Within r2SCAN, intermetallic Au2BiSn (No. 187) is found to have a volume of 24.5 Å³/atom. Within PET-OMat-S (machine-learned potential), Y2Sc2InN5 (C2/m) is found to have a volume of 13.1 Å³/atom. Within r2SCAN, SnSi2O6 (No. 5) is found to have a volume of 14.0 Å³/atom. Ga2NP (No. 156) was studied in MACE-MPA-0 (machine-learned potential), where its volume equals 16.1 Å³/atom. Within MACE-MPA-0 (machine-learned potential), PtPd5Si3 (platinum palladium silicide) (No. 38) is found to have a volume of 14.6 Å³/atom. Within PBEsol, SnGeSeTe (P4mm) is found to have a volume of 27.0 Å³/atom. beta-Li2SO4 was studied in PBE, where its volume equals 12.6 Å³/atom. In the lab, it shows a volume of 11.70 Å³/atom (diffraction). Within MACE-MPA-0 (machine-learned potential), TiCo3N (titanium cobalt nitride) (No. 221) is found to have a volume of 10.5 Å³/atom. Within PET-OMAD-S (machine-learned potential), intermetallic IrCu (No. 187) is found to have a volume of 13.0 Å³/atom. Ti2NbN3 (titanium niobium nitride) (No. 139) was studied in PBEsol, where its volume equals 9.7 Å³/atom. LaOI (No. 129) was studied in SevenNet-l3i5+D3(BJ) (machine-learned potential), where its volume equals 26.1 Å³/atom. Experimentally, LaOI (P4/nmm) has a volume of 26.12 Å³/atom (diffraction). Within PBEsol+D3, SnCN2H5Br3 (No. 38) is found to have a volume of 16.4 Å³/atom. ordered CdSe0.25Te0.75 (No. 6) was studied in PBE, where its volume equals 34.1 Å³/atom. SnSeS (No. 10) was studied in LDA, where its volume equals 23.2 Å³/atom. PtPdSi (platinum palladium silicide) (No. 189) was studied in PET-OMat-S (machine-learned potential), where its volume equals 14.8 Å³/atom. Within r2SCAN, SnPbSi3Ge5 (No. 1) is found to have a volume of 24.3 Å³/atom. Within MACE-MPA-0+D3(BJ) (machine-learned potential), TiSiO4 (No. 109) is found to have a volume of 9.2 Å³/atom. Si (No. 206) was studied in r2SCAN, where its volume equals 18.3 Å³/atom. As measured, it has a volume of 18.26 Å³/atom (diffraction). SrAg2Sn2 (I4/mmm) was studied in SevenNet-0 (machine-learned potential) (remark: doubtful: it relaxed to a cell whose proportions differ from the given one's by over 8%), where its volume equals 26.8 Å³/atom. Experiment gives it a volume of 25.58 Å³/atom (diffraction). Within PBE, Co3Ni5Ge5Si3 (No. 6) is found to have a volume of 13.0 Å³/atom. Within MACE-MPA-0 (machine-learned potential), BeAlGaO4 (beryllium aluminum gallium oxide) (No. 11) is found to have a volume of 11.1 Å³/atom. CoNi2Ge6 (Immm) was studied in PBE, where its volume equals 15.6 Å³/atom. Within PBEsol, intermetallic Zr2AlRu3 (No. 164) is found to have a volume of 15.7 Å³/atom. intermetallic TaRuCoAl (No. 99) was studied in MACE-MPA-0 (machine-learned potential), where its volume equals 14.0 Å³/atom.